DFT results

crystal & space group & experiment & method & result \\
\hline
lacunar spinel GaV4Se8 & F-43m & - & vdW-DF2 & spin moment of V 1.23 μB \\
Fe2 Ge3 & No. 116 & a = 5.585, c = 8.94 Å & LAK & lattice constant a 5.722 Å; lattice constant c 9.228 Å \\
chalcopyrite lithium gallium telluride & - & - & PBEsol & formation energy -0.6 eV/atom \\
perovskite lanthanum indate & - & a = 5.932, b = 8.214, c = 5.718 Å (powder XRD, on the paper's own axes) & r²SCANh & lattice constant a 5.934 Å; lattice constant b 8.228 Å; lattice constant c 5.721 Å \\